| Crystal | Space group | System | Theory | Remark | Highest Γ-point phonon frequency [1/cm] | observed |
|---|---|---|---|---|---|---|
| hexagonal-diamond Ge | P63/mmc | -0.75% uniaxial strain along [11-20] | PBEsol | without LO-TO splitting | 292 | unstrained Ge (4-layer polytype, P63/mmc): highest zone-centre phonon 299 cm⁻¹ (powder, Raman) |